Compound  Space group  Case  lab value  Functional  Remark  Result
tetragonal indium gallium antimonide (In$_{3}$GaSb$_{4}$)  I-42m, no. 121  under uniaxial strain of -2% in the [110] direction  -  r²SCAN  -  cell volume per atom 33.2 Å3/atom
monoclinic ZrTiAs$_{2}$Se$_{2}$  C2/c, no. 15  -  -  PET-OMAD-S (machine-learned potential)  -  transverse acoustic velocity v$_{T}$ in polycrystalline form 3.072 km s⁻¹; Debye temperature from elastic constants 381.3 K
rhombohedral LaAlP$_{2}$O$_{6}$  R-3m, no. 166  P = 10 GPa  -  G0W0+BSE  doubtful  ground-state direct-exciton binding energy 1.218 eV; photon energy of the first optically allowed exciton resonance 4.654 eV; refractive index at 589 nm including excitonic effects 2.089
monoclinic C$_{10}$F$_{8}$  P2$_{1}$/c, no. 14  P = 1 GPa  -  r2SCAN+D3(BJ)  -  cell length b 6.070 angstrom; crystallographic density D$_{x}$ 2.243 g/cm^3; average nearest-neighbor distance ⟨d$_{NN}$⟩ 1.338 angstrom; minimum distance from F to its nearest neighbors 1.324 angstrom; maximum first-shell bond length around fluorine 1.334 angstrom
CsCl-type GeTe  -  -  GeTe (Fm-3m): volume = 27.16 Å³/atom (diffraction)  r²SCAN  -  cell volume per atom 24.6 Å3/atom
W4Se5O3  Cm  -  -  PET-MAD-S 1.6+D3(BJ) (machine-learned potential)  -  polycrystalline shear modulus in the Voigt-Reuss-Hill approximation 30.74 GPa; Young's modulus E in the Hill approximation 76.75 GPa; isotropic Poisson ratio (VRH) 0.248
HfZrTi2S4Se4  C2/m  at 4 GPa  -  HISS  -  calculated minimum direct band gap 0.481 eV
orthorhombic FeB$_{4}$  -  -  -  r²SCAN  -  DOS within ~0.2 eV of E$_{F}$ 0.355 states/eV per atom
TaCo4Cu  F-43m  +3% biaxial strain in the (001) plane  -  GGA-PBEsol  -  crystallographic density D$_{x}$ 11.21 g/cm^3; average nearest-neighbor distance ⟨d$_{NN}$⟩ 2.411 angstrom; minimum distance from Ta to its nearest neighbors 2.662 angstrom; maximum first-shell bond length around tantalum 2.850 angstrom; out-of-plane strain ε$_{⊥}$ for the (001) orientation -2.827 %
orthorhombic Sr$_{2}$Ca$_{2}$SiGe  Imma, no. 74  -  -  r²SCAN  doubtful: it includes the strain energy of another functional's geometry  enthalpy of formation -0.58 eV/atom
tetragonal magnesium copper zinc oxide (MgCuZn$_{2}$O$_{4}$)  I-42m, no. 121  -  -  BEEF-vdW  -  calculated E$_{gap}$ 0.00 eV
wurtzite CdSe  P6$_{3}$mc, no. 186  under uniaxial strain of -2.4% in the [1-100] direction  unstrained CdSe (P63mc): electron mass = 0.13 m_e (mean value)  mBJ  -  m$_{e}$* 0.17 m0
cubic scandium tungsten fluoride (ScWF$_{6}$)  Fm-3m, no. 225  -  -  r²SCAN  -  bulk elastic modulus 106 GPa
tetragonal Fe$_{6}$Co$_{2}$MnNi intermetallic  P4mm, no. 99  -  -  rVV10  doubtful: it includes the strain energy of another functional's geometry  enthalpy of formation 0.05 eV/atom
rhombohedral Se  R-3, no. 148  P = 1.5 GPa  Se (trigonal, P3121) at ambient pressure: hole mass = 1.4 m_e (density-of-states)  LDA  doubtful  harmonic average of the effective mass of holes over crystal directions 1.495 m0
AuIn  P21/m  -  AuIn (phase not stated): band gap = 0 eV (a metal, no gap)  HISS  -  calculated E$_{gap}$ 0.00 eV
Cu2SiSe3  Cmc21  -  -  WC  -  calculated minimum direct band gap 0.672 eV
hexagonal ruthenium germanide (RuGe)  P6$_{3}$/mmc, no. 194  wurtzite starting geometry  -  r²SCAN  -  cell volume per atom 18.4 Å3/atom
orthorhombic GdCoAl$_{4}$ intermetallic  Cmcm, no. 63  -  -  GGA-PBEsol  -  cell volume per atom 16.9 Å3/atom
monoclinic W$_{2}$N$_{3}$I$_{3}$  Pm, no. 6  -  -  LDA+U  doubtful  DOS within ~0.2 eV of E$_{F}$ 0.463 states/eV per atom
cubic Ti$_{6}$AuIn intermetallic  Pm-3, no. 200  P = 1.5 GPa  -  r²SCAN  -  cell volume per atom 16.9 Å3/atom
cubic AgYPo$_{2}$  Fd-3m, no. 227  -  -  GGA-PBEsol  -  enthalpy of formation -0.58 eV/atom
trigonal GaB$_{2}$P$_{2}$Sb  P3m1, no. 156  -  -  HSE  doubtful: it includes the strain energy of another functional's geometry  enthalpy of formation -0.01 eV/atom
tetragonal IrPt$_{4}$Ni$_{3}$ intermetallic  I4/mmm, no. 139  -  -  MACE-MPA-0 (machine-learned potential)  -  polycrystalline shear modulus in the Voigt-Reuss-Hill approximation 89.75 GPa; Young's modulus E in the Hill approximation 239.7 GPa; elastic stiffness constant C$_{11}$ 338.6 GPa; elastic stiffness constant C$_{12}$ 203.5 GPa; elastic stiffness constant C$_{13}$ 202.3 GPa; elastic stiffness constant C$_{33}$ 298.2 GPa
trigonal SrZnS$_{2}$O$_{8}$  P-3, no. 147  -  -  r²SCAN  -  m$_{e}$* 0.52 m0
trigonal Fe$_{7}$Al$_{2}$ intermetallic  P-3m1, no. 164  P = 10 GPa  -  PBEsol+DMFT  -  calculated E$_{gap}$ 0.00 eV
tetragonal iron iridium manganese silicide (Fe$_{4}$IrMnSi$_{2}$)  P-4m2, no. 115  -  -  PET-OMat-S (machine-learned potential)  -  polycrystalline shear modulus in the Voigt-Reuss-Hill approximation 78.61 GPa; Young's modulus E in the Hill approximation 207.9 GPa; elastic stiffness constant C$_{11}$ 315.9 GPa; elastic stiffness constant C$_{12}$ 95.40 GPa; elastic stiffness constant C$_{13}$ 168.5 GPa; elastic stiffness constant C$_{33}$ 258.2 GPa
orthorhombic CaLaIrZn intermetallic  Amm2, no. 38  under uniaxial strain of -2.25% in the [001] direction  -  LDA  -  DOS within ~0.2 eV of E$_{F}$ 0.677 states/eV per atom; mean carrier speed at the Fermi energy 3.540 10⁵ m/s
TaMnRh6  P4/mmm  -  -  r²SCAN  -  enthalpy of formation -0.43 eV/atom
rhombohedral thallium gallium fluoride (TlGaF$_{6}$)  R-3, no. 148  (0001) plane strained biaxially by -1.5%  -  TASK  -  calculated E$_{gap}$ 4.59 eV
A15 Cr$_{3}$Rh  -  +4.5% [110]/[001] shear strain  -  optB88-vdW  -  DOS within ~0.2 eV of E$_{F}$ 1.681 states/eV per atom
orthorhombic SrAu$_{2}$Ga$_{2}$ intermetallic  Fddd, no. 70  -  -  HSE  doubtful: it includes the strain energy of another functional's geometry  enthalpy of formation -0.50 eV/atom